Computed values

Compound, Space group, Case, Method, Volume [A^3/atom], experimental value
YScPdCu, No. 216, -, r2SCAN+D3(BJ)-ATM, 19.1, -
Cs2IrClBr5, I4mm, -, HSE12s, 35.4, -
KSeO2Br, No. 11, -, SevenNet-0 (machine-learned potential), 25.7, -
BeCd2Zn2Te5, R3m, -, PET-OMat-S (machine-learned potential), 30.8, -
dehydroxylated pyrophyllite (Al2Si4O11), No. 2, +1.5% uniaxial strain along [010], HSE06+D3(BJ), 12.8, unstrained Al2Si4O11 (P-1): volume = 13.02 Å³/atom (diffraction)
Nb5Cr, No. 65, at 5 GPa, r²SCAN, 16.5, -
CrHfAs2, No. 164, -2% biaxial strain in the (0001) plane, HSE06, 18.1, -
Hf2SnS2Se4, No. 156, -, rVV10, 25.1, -
La2PtGa, No. 123, -, PET-OMat-S (machine-learned potential), 25.9, -
Nb3Au, No. 223, -, PBEsol, 17.3, volume = 17.73 Å³/atom (diffraction)
AlCu, No. 191, -2.4% uniaxial strain along [1-100], TM, 14.5, unstrained AlCu (C2/m): volume = 14.03 Å³/atom (diffraction)
Mg2Hg3Zn3Te8, No. 156, -, PET-OMAD-S+D3(BJ) (machine-learned potential), 30.6, -